We ran DFT (PBEsol) on ordered In$_{0.8}$Al$_{0.2}$P$_{0.8}$As$_{0.2}$ in #160 and found that its directionally averaged hole effective mass (harmonic mean) is 0.142 m₀.

We ran DFT (PBEsol) on LaThIr$_{6}$B$_{4}$ in #191 and found that its ΔE$_{f}$ is -0.68 eV atom⁻¹.

When a F-for-C substitution in TaNb$_{2}$CN$_{2}$ in #156 (site fraction 1/4) is calculated with DFT (PBE), the a is 2.981 Å, the cell length c is 8.739 Å, the average distance from the dopant site to its 6 nearest neighbors is 2.327 Å and the change in cell volume per atom is 0.728 %.

We ran PBEsol+D3(BJ) on a (100) slab of β-tin-type InSb (11.6 Å thick film) (remark: doubtful: it includes the strain energy of another functional's geometry) and found that its surface energy γ is 0.73 J/m2.

We ran r2SCAN+D3(BJ) on ordered Hf$_{0.5}$Ti$_{0.5}$SSe in #10 and found that its mean atomic volume is 22.2 Å³/atom.

When a (0001) slab of ilmenite-type MgTiO$_{3}$ (13.9 Å thick film) is calculated with r2SCAN meta-GGA, the CBM depth below vacuum is 1.98 eV.

We ran DFT (PBEsol) on a neutral Mo vacancy (next to 6 S) in Mo2S3Se in P3m1 (24-atom cell) (remark: doubtful: the moment doesn't fit the electron count, so bands are partly filled on this k-mesh) and found that its net spin magnetisation per cell is 1.812 μB and its largest on-site spin moment is 0.230 μB.

When B19 TiPt is calculated with r2SCAN meta-GGA, the a is 4.606 Å, the unit cell dimension b is 2.764 Å and the cell length c is 4.855 Å. In the lab, it shows a = 4.59 Å (powder, X-ray diffraction, on the paper's own axes).

When rhombohedral LaAlO3 in R-3c is calculated with r2SCAN meta-GGA, the a is 5.368 Å, the cell length c is 13.11 Å, the ρ is 6.513 g/cm³, the average nearest-neighbor distance ⟨d$_{NN}$⟩ is 2.027 Å and the closest atom–atom distance is 1.903 Å. In the lab, it shows a = 3.79 Å (rhombohedrally distorted perovskite, pseudo-cubic cell) and a density of 6.51 g/cm³ (rhombohedral perovskite).

When neutral interstitial C in Ge$_{3}$C in #186 (simulation box of 32 atoms) is calculated with DFT (PBEsol), the DOS near E$_{F}$ (about ±0.4 eV) is 0.235 states/eV per atom.

We ran PBE+D3(BJ)+SOC on a (001) slab of ordered Si$_{0.5}$Sn$_{0.5}$ in #51 (6.1-Å-thick slab passivated with hydrogen) (remark: doubtful: it includes the strain energy of another functional's geometry) and found that its surface formation energy with respect to the bulk and H$_{2}$ molecules is 1.012 J/m2.

When monoclinic GaAlO3 in C2/m is calculated with HSE06@PBE, the calculated direct band gap is 5.354 eV. When GaAlO3 (alloy, R-3c) is measured, the band gap is 6.45 eV (film, XPS energy-loss onset).

When a (11$\bar{2}$0) slab of CuPt-ordered Ga$_{0.5}$Al$_{0.5}$As in #160 (4.0 Å thick film) is calculated with PET-OMAD-S (machine-learned potential), the surface energy γ is 0.62 J/m2.

We ran r2SCAN meta-GGA on an As-for-O substitution (site 3 of 3) in ordered Ge$_{0.75}$Si$_{0.25}$O$_{2}$ in #65 (site fraction 1/16) and found that its net spin magnetisation per cell is 1 μB and its largest on-site spin moment is 0.340 μB.

When CoCu$_{2}$Au$_{3}$In$_{6}$ in #10 is calculated with r2SCAN meta-GGA, the calculated bandgap energy is 0.00 eV.

We ran DFT (PBE) on a neutral B vacancy (site 2 of 2) in MgHgB4C4 in P2/m (40-atom cell) and found that its average outward breathing displacement of the defect's nearest neighbours is 0.178 Å and its greatest distance moved by any host atom is 1.621 Å.